When MgCo3O4 (P3m1) is calculated with rigid-ion Morse (force field) (remark: not the ground state), the minimum optical phonon frequency ω_min at the Γ point (imaginary modes negative) is 80.26 cm⁻¹.
When 2H-WTe2 (P63/mmc) is calculated with LDA, the atomic volume is 24.3 Å³/atom.
When hexagonal aluminum nitride (AlN) (P6₃/mmc) (started as NiAs type) is calculated with r²SCAN, the atomic volume is 8.5 Å³/atom. As measured, AlN (P63mc) has a volume of 10.43 Å³/atom (diffraction).
When monoclinic In₂Sc₃Al₃N₈ (Cm) is calculated with SevenNet-0 (machine-learned potential), the bulk modulus B is 155 GPa.